First-principles data

Compound  Symmetry  Case  Theory  Remark  Result  measured
SnPtS4  P3m1  -  PBE+D3(BJ)  -  c33 33.01 GPa; c44 12.55 GPa; Poisson's ratio (Voigt–Reuss–Hill average) 0.246  -
Li₅TiNAs₂  P4/mmm  -  r²SCAN  -  c33 224.8 GPa; c44 53.67 GPa; Poisson's ratio (Voigt–Reuss–Hill average) 0.184; polycrystalline longitudinal sound velocity 6.407 km/s; shear sound speed (polycrystalline) 3.988 km/s; elastic Debye temperature θ_D 546.9 K  -
ordered KCl₀.₅Br₀.₅  P4/mmm  -  GGA-PBE  -  c33 43.10 GPa; c44 3.11 GPa; Poisson's ratio (Voigt–Reuss–Hill average) 0.312; polycrystalline longitudinal sound velocity 3.200 km/s; shear sound speed (polycrystalline) 1.673 km/s; elastic Debye temperature θ_D 178.2 K  -
wurtzite LiBr  -  -  r2SCAN+D3(BJ)  -  c33 34.27 GPa; c44 6.88 GPa; Poisson's ratio (Voigt–Reuss–Hill average) 0.356; polycrystalline longitudinal sound velocity 3.309 km/s; shear sound speed (polycrystalline) 1.563 km/s; elastic Debye temperature θ_D 180.7 K  LiBr (Fm-3m): Poisson's ratio = 0.256 (298 K, isotropic value quoted from compiled elastic data), longitudinal speed of sound = 3.62 km/s (298 K), Debye temperature = 340 K (from measurements near half the Debye temperature); LiBr (rock salt, Fm-3m): transverse speed of sound = 2.083 km/s (295 K, Hill average of single-crystal elastic constants, ultrasonic pulse)
SrCa₂F₆  I4/mmm  -  GGA-PBE  -  c33 142.2 GPa; c44 26.32 GPa; Poisson's ratio (Voigt–Reuss–Hill average) 0.296; polycrystalline longitudinal sound velocity 5.816 km/s; shear sound speed (polycrystalline) 3.131 km/s; elastic Debye temperature θ_D 423.2 K  -
hexagonal GaN  -  -  GGA-PBEsol  -  c33 383.5 GPa; c44 92.11 GPa; Poisson's ratio (Voigt–Reuss–Hill average) 0.259; empirical-model Hv 16.34 GPa; polycrystalline longitudinal sound velocity 7.374 km/s; shear sound speed (polycrystalline) 4.205 km/s  C33 = 390 GPa (wurtzite, 298 K), C44 = 105 GPa (wurtzite, single crystal, bulk), Poisson's ratio = 0.18 (single crystal, 298 K), Vickers hardness = 12 GPa (wurtzite, single crystal, 2 N load, average, as-grown, Vickers indentation), longitudinal speed of sound = 7.8 km/s (from the single-crystal elastic constants), transverse speed of sound = 4.444 km/s (single crystal, average of measured single-crystal elastic constants)
Sc₂PCl₃  P4/mmm  -  PW91  -  c33 190.6 GPa; c44 17.59 GPa  -
2H-WSe₂  -  -  LDA  -  c33 52.97 GPa; c44 21.20 GPa; Poisson's ratio (Voigt–Reuss–Hill average) 0.188  WSe2 (2H, P63/mmc): C33 = 52.1 GPa (few layers, 300 K, Raman spectroscopy with linear chain analysis), C44 = 18.6 GPa (few layers, 300 K, Raman spectroscopy with linear chain analysis)
ordered In₀.₅Ga₀.₅S  P-6m2  constrained to the InGaSe₂ lattice  PBE+D3(BJ)  -  c33 7.22 GPa; c44 6.26 GPa  -
PdCo₃Si₄  R3  -  GGA-PBE  -  c33 329.1 GPa; c44 77.55 GPa; Poisson's ratio (Voigt–Reuss–Hill average) 0.317; polycrystalline longitudinal sound velocity 6.652 km/s; shear sound speed (polycrystalline) 3.443 km/s; elastic Debye temperature θ_D 505.2 K  -
CdZn2S3  P3m1  -  LDA  -  c33 141.9 GPa; c44 24.34 GPa; Poisson's ratio (Voigt–Reuss–Hill average) 0.335; polycrystalline longitudinal sound velocity 4.998 km/s; shear sound speed (polycrystalline) 2.490 km/s; elastic Debye temperature θ_D 304.1 K  -
ordered MgS₀.₅Se₀.₅  P-4m2  -  r2SCAN+D3(BJ)  -  c33 70.14 GPa; c44 28.96 GPa; Poisson's ratio (Voigt–Reuss–Hill average) 0.350; polycrystalline longitudinal sound velocity 5.488 km/s; shear sound speed (polycrystalline) 2.639 km/s; elastic Debye temperature θ_D 306.5 K  -
Rb₂PdC₂  P-3m1  -  GGA-PBE  -  c33 217.3 GPa; c44 4.77 GPa; Poisson's ratio (Voigt–Reuss–Hill average) 0.311  -
trigonal Se  P3₁21  -  GGA-PBEsol  doubtful: it relaxed to a cell whose proportions differ from the given one's by over 8%  c33 103.9 GPa; c44 38.51 GPa; Poisson's ratio (Voigt–Reuss–Hill average) 0.224; polycrystalline longitudinal sound velocity 3.182 km/s; shear sound speed (polycrystalline) 1.897 km/s; elastic Debye temperature θ_D 216.7 K  C33 = 83.6 GPa (single crystal), C44 = 14.8 GPa (trigonal, single crystal, 298 K), Poisson's ratio = 0.27 (trigonal, isotropic value calculated from elastic data), longitudinal speed of sound = 3350 m/s (293 K), Debye temperature = 152.5 K (trigonal, single crystal, calorimetric); Se (amorphous): transverse speed of sound = 0.96 km/s (290 K)
2H-AlN  -  -  GGA-PBE  -  c33 355.1 GPa; c44 112.6 GPa; Poisson's ratio (Voigt–Reuss–Hill average) 0.240; empirical-model Hv 18.39 GPa; polycrystalline longitudinal sound velocity 10.54 km/s; shear sound speed (polycrystalline) 6.166 km/s  C33 = 395 GPa (hexagonal, single crystal, 298 K), C44 = 118 GPa (hexagonal, single crystal, 298 K), Poisson's ratio = 0.25 (hexagonal, ceramic), Knoop hardness = 11.8 GPa (ceramic), longitudinal speed of sound = 10.4 km/s, transverse speed of sound = 6333 m/s (wurtzite)
NbSi5C6  P3m1  -  GFN1-xTB (tight binding)  -  c33 368.2 GPa; c44 72.92 GPa; Poisson's ratio (Voigt–Reuss–Hill average) 0.268; polycrystalline longitudinal sound velocity 9.337 km/s; shear sound speed (polycrystalline) 5.255 km/s; elastic Debye temperature θ_D 766.5 K  -
ordered Ga₀.₅Al₀.₅N  P3m1  -  GGA-PBEsol  -  c33 382.6 GPa; c44 97.52 GPa; Poisson's ratio (Voigt–Reuss–Hill average) 0.259; empirical-model Hv 17.05 GPa; polycrystalline longitudinal sound velocity 8.551 km/s; shear sound speed (polycrystalline) 4.880 km/s  -
CsKPtCl₃Br₃  R3m  -  GGA-PBE  -  c33 17.61 GPa; c44 3.97 GPa  -
TiCu  P6₃/mmc  -  GGA-PBEsol  -  c33 194.8 GPa; c44 38.79 GPa; maximum site-projected spin moment 0.557 μB  -
Sn₃N₄  P31c  -  r²SCAN  -  c33 200.1 GPa; c44 46.17 GPa  -
Li2TaNbO6  P4/m  -  GGA-PBE  -  c33 468.7 GPa; c44 67.01 GPa; Poisson's ratio (Voigt–Reuss–Hill average) 0.225; polycrystalline longitudinal sound velocity 7.125 km/s; shear sound speed (polycrystalline) 4.245 km/s; elastic Debye temperature θ_D 618.5 K  -
Cu2InGaO4  P-3m1  -  r2SCAN+D3(BJ)  -  c33 439.5 GPa; c44 23.18 GPa; Poisson's ratio (Voigt–Reuss–Hill average) 0.364; polycrystalline longitudinal sound velocity 5.831 km/s; shear sound speed (polycrystalline) 2.700 km/s; elastic Debye temperature θ_D 394.0 K  -
WTaTe₄  P-3m1  -  rVV10  -  c33 50.27 GPa; c44 13.53 GPa  -
InGa3Te4  P3m1  -  PBE+D3(BJ)  -  c33 33.34 GPa; c44 11.68 GPa; Poisson's ratio (Voigt–Reuss–Hill average) 0.240  -
InS  P-6m2  -  PBE+D3(BJ)  -  c33 34.25 GPa; c44 11.10 GPa  -
ordered In₀.₅Al₀.₅P  P-4m2  -  GGA-PBE  -  c33 103.5 GPa; c44 49.57 GPa; Poisson's ratio (Voigt–Reuss–Hill average) 0.272; empirical-model Hv 5.786 GPa; polycrystalline longitudinal sound velocity 5.820 km/s; shear sound speed (polycrystalline) 3.257 km/s  -
Zn₄InScO₇  P6₃/mmc  -  GGA-PBE  -  c33 213.2 GPa; c44 42.80 GPa  -
InGaAlAs₃  P3m1  -  GGA-PBEsol  -  c33 129.6 GPa; c44 30.87 GPa; Poisson's ratio (Voigt–Reuss–Hill average) 0.271; empirical-model Hv 5.287 GPa; polycrystalline longitudinal sound velocity 4.758 km/s; shear sound speed (polycrystalline) 2.669 km/s  -
CuPt-type In₀.₅Ga₀.₅P  -  -  LDA  -  c33 152.9 GPa; c44 36.72 GPa; Poisson's ratio (Voigt–Reuss–Hill average) 0.269; empirical-model Hv 6.232 GPa; polycrystalline longitudinal sound velocity 5.355 km/s; shear sound speed (polycrystalline) 3.011 km/s  -
AgScS₂  R3m  -  GGA-PBE  -  c33 146.1 GPa; c44 14.83 GPa; Poisson's ratio (Voigt–Reuss–Hill average) 0.344; polycrystalline longitudinal sound velocity 4.817 km/s; shear sound speed (polycrystalline) 2.352 km/s; elastic Debye temperature θ_D 284.5 K  -
Al3As2Sb  P3m1  on the lattice of Ga3As2Sb  GGA-PBE  -  c33 120.0 GPa; c44 30.88 GPa; Poisson's ratio (Voigt–Reuss–Hill average) 0.250; polycrystalline longitudinal sound velocity 5.266 km/s; shear sound speed (polycrystalline) 3.040 km/s; elastic Debye temperature θ_D 339.9 K  -
YPbPS  P4/mmm  -  GGA-PBE  -  c33 154.4 GPa; c44 25.77 GPa; Poisson's ratio (Voigt–Reuss–Hill average) 0.252; polycrystalline longitudinal sound velocity 4.541 km/s; shear sound speed (polycrystalline) 2.615 km/s; elastic Debye temperature θ_D 297.0 K  -